{"compound": "Cs2NaInBr6", "space_group": "Fm-3m, no. 225", "method": "HSEsol", "net magnetic moment μ [μB/atom]": 0.0}
{"compound": "NiSbP", "space_group": "Cc, no. 9", "method": "DFT-r2SCAN", "crystallographic density D_x [g/cc]": 6.19, "energy relative to competing phases [meV/atom]": 169, "cohesive energy [eV per atom]": 3.68}
{"compound": "CuHfVO5", "space_group": "P-1", "method": "DFT-r2SCAN", "calculated band gap [eV]": 1.4}
{"compound": "In2WN4", "space_group": "Imma", "method": "PET-MAD, harmonic, on a structure that the potential relaxed and DFT didn't", "frequency of the softest zone-centre optic mode with a machine-learning interatomic potential (negative when imaginary) [cm^-1]": 80, "ω_max(Γ) (MLIP, no LO-TO splitting) [cm^-1]": 873, "lowest phonon frequency at cell-doubling wavevectors from a machine-learning potential (negative if imaginary) [cm^-1]": 64, "largest imaginary phonon frequency from a machine-learning potential (given as negative, 0 if none) [cm^-1]": 0, "maximum phonon frequency (machine-learning potential) [cm^-1]": 878, "⟨ω_ph⟩ (ML potential) [cm^-1]": 352}
{"compound": "Pd5C3Bi", "space_group": "Amm2, no. 38", "method": "DFT-r2SCAN", "enthalpy of formation [eV per atom]": 0.7}
{"compound": "CdZnGe2As4", "space_group": "I-4", "method": "DFT-r2SCAN", "volume per atom [Å³/atom]": 24}
{"compound": "germanium", "space_group": "Ia-3, no. 206", "method": "DFT-HSE06", "calculated band gap [eV]": 0.0}
{"compound": "lithium bromide", "space_group": "P63/mmc, no. 194", "method": "r2SCAN+rVV10", "bulk modulus B [GPa]": 30, "experiment": "LiBr (Fm-3m): bulk modulus = 23.8 GPa"}
{"compound": "ZnAl2Se4", "space_group": "Fd-3m", "method": "DFT-r2SCAN", "volume per atom [Å³/atom]": 21, "experiment": "ZnAl2Se4 (I-4): volume = 23.58 Å³/atom (diffraction)"}
{"compound": "hollandite-type manganese dioxide", "system": "transition: Néel", "method": "r2SCAN+U fit to orders", "T_N^MF (total-energy mapping) [K]": 158, "paramagnetic Curie temperature θ_p by total-energy mapping of magnetic orders [K]": -12, "magnon band width W_mag (fit to spin configurations) [meV]": 34, "spin-wave speed c from a spin model fitted to the energies of magnetic orderings [km s⁻¹]": 5.2, "experiment": "MnO2 (phase not stated): Curie-Weiss temperature = -480 K"}
{"compound": "Y2Fe3Ru", "space_group": "R-3m, no. 166", "system": "(10-11) face", "method": "DFT-PBEsol", "γ_surf [J m-2]": 1.9}
{"compound": "Pt2VO7", "space_group": "P-1, no. 2", "system": "no spin", "method": "r2SCAN+rVV10", "volume per atom [Å³/atom]": 10}
{"compound": "Cu2TaO4", "space_group": "P-1, no. 2", "method": "DFT-r2SCAN", "net magnetic moment μ [μB/atom]": 0.1}
{"compound": "Na3HgBiO", "space_group": "Cmcm, no. 63", "system": "(110) face", "method": "DFT-r2SCAN", "γ_surf [J m-2]": 0.3}
{"compound": "MgNiGeO4", "space_group": "Imma, no. 74", "method": "DFT-HSE06", "enthalpy of formation [eV per atom]": -2.0}
{"compound": "KNa2P", "space_group": "Fm-3m, no. 225", "system": "(111) face", "method": "DFT-r2SCAN", "ionization potential [eV]": 1.9}
{"compound": "manganese(III) fluoride", "space_group": "R-3, no. 148", "method": "r2SCAN+U", "volume per atom [Å³/atom]": 13, "experiment": "MnF3 (C2/c): volume = 12.55 Å³/atom (diffraction)"}
{"compound": "Mg2HgO3", "space_group": "R-3m, no. 166", "method": "r2SCAN+rVV10", "net magnetic moment μ [μB/atom]": 0.0}
{"compound": "MnNiAl", "space_group": "I4mm, no. 107", "method": "DFT-r2SCAN", "crystallographic density D_x [g/cc]": 6.01, "energy relative to competing phases [meV/atom]": 85, "cohesive energy [eV per atom]": 4.20, "Fermi-level density of states [per eV per atom]": 0.45}
{"compound": "ZnSnO", "space_group": "P3m1, no. 156", "method": "r2SCAN+rVV10", "crystallographic density D_x [g/cc]": 6.58, "energy relative to competing phases [meV/atom]": 34, "cohesive energy [eV per atom]": 3.74, "Fermi-level density of states [per eV per atom]": 0.16}
{"compound": "Ta2NbO8", "space_group": "P-1, no. 2", "method": "DFT-r2SCAN", "enthalpy of formation [eV per atom]": -2.8}
{"compound": "SrFeCuAs2", "space_group": "P3m1, no. 156", "method": "DFT-r2SCAN", "shear modulus [GPa]": 36, "E [GPa]": 91}
{"compound": "Ho2Cr2O7", "space_group": "I41/a, no. 88", "method": "r2SCAN+U", "crystallographic density D_x [g/cc]": 7.46, "energy relative to competing phases [meV/atom]": 38}
{"compound": "ZnHf2O5", "space_group": "Cmcm", "method": "DFT-HSE06", "calculated direct band gap [eV]": 5.76, "calculated band gap including spin-orbit coupling [eV]": 5.73}